1. CuPN2 (Pna21, No. 33): r2SCANh calculated bandgap energy 3.40 eV
2. FeBr3 (R-3c): DFT (r2SCAN) magnetic polarization (J = μ_0M) from r2SCAN 0.00 T
3. Hf2GaSb3 (P-4m2, No. 115): DFT (r2SCAN) enthalpy of formation -0.51 eV per atom
4. BaCuFeSe3 (C2/m): DFT (r2SCAN) enthalpy of formation -1.06 eV per atom
5. LiLa2RhO6 (P21/c, No. 14): DFT (r2SCAN) maximum spin polarization of the current over all directions 0.0 %, maximum altermagnetic spin splitting 0.00 eV, mean altermagnetic band splitting 0.000 eV, stabilization energy of the best altermagnetic state over the best non-altermagnetic state -29.5 meV per magnetic atom
6. CuCo2InTe4 (I-42m, No. 121): r2SCAN+rVV10 net magnetic moment μ 0.00 μB/atom
7. Nb5Si3 (pentaniobium trisilicide) (I4/mcm, No. 140): DFT (r2SCAN) electrical resistivity due to phonon scattering at 300 K in the direction of highest conductivity, calculated with r²SCAN 24.06 μΩ-cm, resistivity ratio of the least conductive to the most conductive direction at the r2SCAN level 1.08, phonon-limited resistivity at 77 K from the Ziman formula (r2SCAN) 2.73 μΩ-cm, temperature coefficient of resistivity (TCR) due to electron-phonon scattering at 300 K, calculated with r2SCAN 0.388 % per K, τ_Drude (300 K, r2SCAN) 13.9 fs, plasma energy ħω_p (r2SCAN) 3.73 eV
8. Fe2OBr4 (C2/m, No. 12): r2SCAN+U+rVV10 highest magnetic moment on any atom 3.47 μ_B, magnetization 0.00 T, energy advantage of parallel spin alignment over the best alternative arrangement -225 meV per magnetic atom
9. ZrCuSi (Pnma): DFT (r2SCAN) mean atomic volume 15.4 Å3/atom
10. Sc3AlO6 (Pna21): hybrid DFT (HSE06) net magnetic moment μ 0.00 μB/atom
11. SrNi2O5 (P-1, No. 2): r2SCAN+U crystal density 4.93 g cm⁻³
12. LiThON (Pnma, No. 62): hybrid DFT (HSE06) calculated bandgap energy 4.05 eV
13. ZnSc2S4 (Fd-3m, No. 227): an optimally tuned hybrid (PBE-based, with a spin-orbit correction) offset of the lowest direct gap above the band gap, calculated with the optimally tuned hybrid 0.00 eV
14. CsTe4 (P21/c, No. 14): r2SCAN+rVV10 net magnetic moment μ 0.00 μB/atom
15. Li4MgCr2H12 (C2/m, No. 12): DFT (r2SCAN) mean atomic volume 8.9 Å3/atom
16. Li5Yb2Bi2As (I4mm, No. 107): r2SCAN+rVV10 net magnetic moment μ 0.00 μB/atom
17. CsLi2Bi (Pmmn, No. 59): r2SCAN+rVV10 net magnetic moment μ 0.00 μB/atom
18. Au4SeS (P-43m, No. 215): r2SCAN+D4 calculated bandgap energy 2.36 eV
19. Ce2Ni3Zn14 (R-3m, No. 166): DFT (r2SCAN) (remark: the magnetic order is undecided) net magnetic moment μ 0.10 μB/atom
20. MoNi (Pmma, No. 51): DFT (r2SCAN) enthalpy of formation 0.01 eV per atom
21. Cs7Fe4As4Br5 (P4/mmm, No. 123): DFT (r2SCAN) enthalpy of formation -1.19 eV per atom
22. SrAg2MnV2O8 (C2/c, No. 15): r2SCAN+U mean atomic volume 13.6 Å3/atom; vs experiment: volume = 13.45 Å³/atom (diffraction)
23. Li8PaO6 (R-3, No. 148): r2SCAN+rVV10 crystal density 4.34 g cm⁻³, cohesive energy of the solid 4.81 eV per atom
24. Eu2GaGe3 (P-3m1, No. 164): DFT (r2SCAN) net magnetic moment μ 1.15 μB/atom